[r²SCAN] hexagonal Ga3 Mg3 Pd2 Ru1 (P-62m): Ru 4d PDOS per atom integrated over occupied states = 7.6, centroid of the occupied Ru 4d PDOS (EF = 0) = -2.12 eV, Pd 4d PDOS per atom integrated over occupied states = 9.5, centroid of the occupied Pd 4d PDOS (EF = 0) = -3.31 eV, Ga 4s PDOS per atom integrated over occupied states = 1.3, centroid of the occupied Ga 4s PDOS (EF = 0) = -6.53 eV
[r²SCAN] Pd2Zn6Al (C2/m): reflectance at a wavelength of 450 nm = 61 %, reflectance at a wavelength of 550 nm = 62 %, reflectance at a wavelength of 633 nm = 62 %, reflectance at a wavelength of 650 nm = 63 %
[r2SCAN+rVV10] triclinic C16H13Cl2P (P-1): average QTAIM charge of C = -0.07 e, average QTAIM charge of H = 0.05 e, average QTAIM charge of P = 1.59 e, average QTAIM charge of Cl = -0.57 e
[r2SCAN+rVV10] SrCa2PbCl8 (P2/m): Ca–Cl nearest-neighbor distance = 2.72 angstrom, Sr–Cl nearest-neighbor distance = 2.86 angstrom, Pb–Cl nearest-neighbor distance = 2.87 angstrom
[r2SCAN+rVV10] rhombohedral P3 S1 Te3 Y8 (R-3m): DOS at the Fermi level = 0.39 per eV per atom
[r²SCAN] VRh2Pt (Amm2): net magnetic moment μ = 0.0 μB per atom
[r2SCAN+rVV10 shifted to the HSE06 gap] monoclinic C12H14Cl2N2Zn (C2/c): direct absorption onset at α = 1 μm⁻¹ = 5.07 eV, computed onset–gap separation (E_onset − E_gap) = 0.17 eV, direct absorption onset at α = 10 μm⁻¹ = 5.12 eV, absorption coefficient at 589 nm from direct transitions = 0.00 per μm, theoretical maximum power conversion efficiency of a 0.5 μm thick solar cell from direct absorption = 0.0 %
[r2SCAN+rVV10] SrAgSb (P-62m): volume = 27 Å^3/atom [lab value: SrAgSb (P63/mmc): volume 27.93 Å³/atom (diffraction)]
[r²SCAN] tetragonal La1 Mg1 Y4 (P4/mmm): formation energy = 0.0 eV atom⁻¹
[r²SCAN] monoclinic Fe1 Hf1 Si2 Zr1 (C2/m): net magnetic moment μ = 0.0 μB per atom
[r²SCAN] rhombohedral Cs2 Np1 O12 Ta3 (R-3m): in-plane (ab) hole effective mass = 2.1 mₑ, hole mass parallel to the c-axis = 11 mₑ
[r2SCAN+rVV10 shifted to the HSE06 gap] KErTe4 (P4/nbm): index of refraction at 589 nm for light polarized perpendicular to the c-axis = 5.05, RI at 589 nm (along c) = 2.59